Calculated properties

samarium aluminate perovskite by B3LYP → ε(0) 19.6; vs experiment: static permittivity 19
tetragonal lead fluorobromide (PbBrF) [P4/nmm] by rev-vdW-DF2 → formation enthalpy -1.74 eV/atom
titanium aluminum carbide 312 MAX phase by PBE (remark: the same as without the splitting, since it is a metal in PBE) → ω<sub>max</sub>(Γ) with LO-TO splitting 654 cm^-1
cotunnite-type lead bromide, structure from r2SCAN with the rVV10 vdW correction by r²SCANh → computed minimum vertical gap between the valence and conduction bands 4.27 eV; vs experiment: band gap 4.23 eV (from exciton spectrum)
rhombohedral Co<sub>3</sub>Lu [R-3m] by PBE → a 4.934 Å, unit-cell parameter c 24.068 Å; vs experiment: a = 4.955, c = 24.101 Å (PuNi3 type, X-ray diffraction)
FeO [Fm-3m] by revPBE+D3 → average volume per atom 9.6 Å³ per atom; vs experiment: volume 10.12 Å³/atom (298 K, diffraction)
tetragonal dicobalt boride (Co<sub>2</sub>B) [I4/mcm] by r²SCAN-L → formation enthalpy -0.20 eV/atom
orthorhombic ruthenium sesquisilicide (Ru<sub>2</sub>Si<sub>3</sub>) [Pbcn] by BLYP → a 11.353 Å, length of lattice vector b 9.106 Å, unit-cell parameter c 5.665 Å; vs experiment: a = 10.991, b = 8.905, c = 5.495 Å (diffraction, on the paper's own axes)
2H-aluminum nitride by PBEsol (remark: of the electrons alone, at long wavelengths) → refractive index n 2.14, birefringence δ 0.0539; vs experiment: refractive index 2.2 (wurtzite, 300 K)
orthorhombic cesium tin iodide (CsSnI<sub>3</sub>) [Pnma] by B3LYP (remark: it relaxed far from the starting structure) → computed band gap E<sub>g</sub> 2.02 eV
AlTi4N3 [P63/mmc] by vdW-DF3-opt2 → polycrystalline shear modulus G 157 GPa, isotropic Young's modulus 376 GPa, Poisson's ratio of a randomly oriented polycrystal 0.197, elastic stiffness constant C<sub>11</sub> 420 GPa, elastic stiffness constant C<sub>12</sub> 106 GPa, elastic stiffness constant C<sub>13</sub> 108 GPa; vs experiment: shear modulus 127 GPa (polycrystal, under 1 vol% TiN), Young's modulus 310 GPa (polycrystal, under 1 vol% TiN), Poisson's ratio 0.22 (polycrystal, 295 K, ultrasonic pulse-echo)
alpha-germanium by RPBE → compression modulus 54 GPa; vs experiment: bulk modulus 75 GPa (diamond, single crystal, adiabatic)
CdI2-type titanium dichloride [P-3m1] by B3LYP (remark: it relaxed far from the starting structure; in its own antiferromagnetic order) → net spin moment 0.00 μB per atom
tetragonal thorium oxytelluride (ThOTe) [P4/nmm] by r²SCAN+D4 → a 4.126 Å, unit-cell parameter c 7.690 Å; vs experiment: a = 4.12, c = 7.56 Å (PbFCl type, X-ray diffraction)
CaWO4 [I41/a] by PBE+D3 → a 5.255 Å, unit-cell parameter c 11.384 Å; vs experiment: a = 5.25, c = 11.39 Å (scheelite)
tetragonal MnO<sub>4</sub>Pb<sub>2</sub> [P-42<sub>1</sub>c] by PBEsol → formation enthalpy -1.42 eV/atom
cobalt triphosphide skutterudite by RPBE → polycrystalline shear modulus G 113 GPa, isotropic Young's modulus 267 GPa, Poisson's ratio of a randomly oriented polycrystal 0.183, elastic stiffness constant C<sub>11</sub> 300 GPa, elastic stiffness constant C<sub>12</sub> 61.0 GPa, elastic stiffness constant C<sub>13</sub> 61.0 GPa
Heusler Co<sub>2</sub>MnSn by rVV10 → net spin moment 1.25 μB per atom; vs experiment: saturation moment per atom 1.27 μB
CaPtO3 [Cmcm] by PBE+D3 → compression modulus 159 GPa
Cr7C3 [Pnma] by OFR2 → spin moment per Cr atom 0.00 μ_B
monoclinic Li<sub>2</sub>SO<sub>4</sub>·H<sub>2</sub>O [P2<sub>1</sub>] by optB86b-vdW → a 5.466 Å, length of lattice vector b 4.819 Å, unit-cell parameter c 8.153 Å, lattice angle β 107.04 deg; vs experiment: a = 5.448, b = 4.834, c = 8.141 Å (single crystal, 90 K, single-crystal X-ray diffraction, on the paper's own axes)
YBCO-124 (Ba2YCu4O8) by LAK → computed band gap E<sub>g</sub> 0.00 eV
orthorhombic O<sub>6</sub>RbTe<sub>2</sub>Y [Pnma] by r²SCAN0 → computed minimum vertical gap between the valence and conduction bands 5.32 eV
orthorhombic AgI<sub>2</sub>O<sub>8</sub>V [Pccn], based on the r2SCAN crystal structure by r²SCAN0 → computed minimum vertical gap between the valence and conduction bands 3.63 eV